| Crystal | Symmetry | System | observed | Theory | V/N [Å³ per atom] |
|---|---|---|---|---|---|
| B<sub>2</sub>AsSb | P3m1 | - | - | GGA-PBE | 16.1 |
| rock-salt potassium chloride | - | -3.6% equibiaxial strain in (001) | unstrained KCl (Fm-3m): volume 31.15 Å³/atom (diffraction) | PBE+D3(BJ) | 29.0 |